Computed values

At the mBEEF level, RuTi2O6 [P312] (+0.75% biaxial strain in the (0001) plane) shows a net magnetization of 0.2 μB/atom.

At the PBEsol+DMFT level, cubic MnMoRuZn [F-43m] shows a largest long-lived d-shell local moment in the paramagnetic state of 1.474 μB, a largest instantaneous d-electron local moment of 2.453 μB and a quasiparticle mass enhancement of 2.274.

According to revTPSS, hexagonal ordered Mo0.5W0.5N2 [P-6m2] ((11-20) plane strained biaxially by +3%) has a calculated band-gap energy of 0.8 eV.

According to HSE, MoWFe2As4 [Pm] has a mean density of states in a window of roughly ±0.2 eV centred on EF of 0.360 states/eV per atom, a spin polarization P close to the Fermi level of 2.64 % and a largest atomic spin magnetic moment of 3.154 μB.

According to DFT-LDA, tetragonal HfPd [P4/nmm] (under biaxial strain of +3% in the (110) plane, other dimensions fixed) has a mean density of states in a window of roughly ±0.2 eV centred on EF of 0.964 states/eV per atom and a mean magnitude of the group velocity on the Fermi surface of 2.261 10⁵ m/s.

According to HSE, Cu5Zn4In [P4/mmm] has a mean density of states in a window of roughly ±0.2 eV centred on EF of 0.194 states/eV per atom.

According to TPSS, monoclinic Al4Mg3Pt2 [C2/m] (remark: doubtful: it includes the strain energy of another functional's geometry) has a formation energy per atom of -0.5 eV atom⁻¹.

At the EAM (force field) level, NiAg4 [I4/mmm] shows a bulk modulus of 109 GPa.

According to r²SCAN, monoclinic AgBiNi3Sb2 [Cm] (+1.5% uniaxial deformation along [001]) has a first-shell Ag bond distance (max.) of 3.369 Å and a mean lateral strain ε_lat of -0.550 %.

According to HSE12s, cubic CoIrMnPb [F-43m] has a mean density of states in a window of roughly ±0.2 eV centred on EF of 0.363 states/eV per atom, a spin polarization P close to the Fermi level of -6.96 %, a Voigt–Reuss–Hill shear modulus of 47.54 GPa, a Young's modulus E in the Hill approximation of 127.0 GPa, a stiffness matrix element C11 of 161.6 GPa and a stiffness matrix element C12 of 112.6 GPa.

At the r²SCAN level, SnGe11 [C222] (-1.5% biaxial strain in the (010) plane, other dimensions held) shows a calculated minimum direct band gap of 0.189 eV.

At the HSE level, trigonal PbRu2S6 [P-31m] (at 6 gigapascals) shows a cell volume per atom of 17 Å³/atom.

According to PET-OMat-S (machine-learned potential), Ca2TiRh3 [R-3m] has a frequency of the lowest Γ-point optical mode (negative values denote imaginary frequencies) of -56.75 cm⁻¹.

According to r²SCAN, monoclinic Al2As4B4PSb [Cm] has a cell volume per atom of 17 Å³/atom.

At the DFT-LDA level, tetragonal ScYZn6 [P4/mmm] shows a cell volume per atom of 17 Å³/atom.

Experiment gives CaN2Ti (Pmmn) a volume of 13.41 Å³/atom (293 K, diffraction). At the GGA-PBEsol level, tetragonal CaN2Ti [I4_1/amd] shows a cell volume per atom of 11 Å³/atom.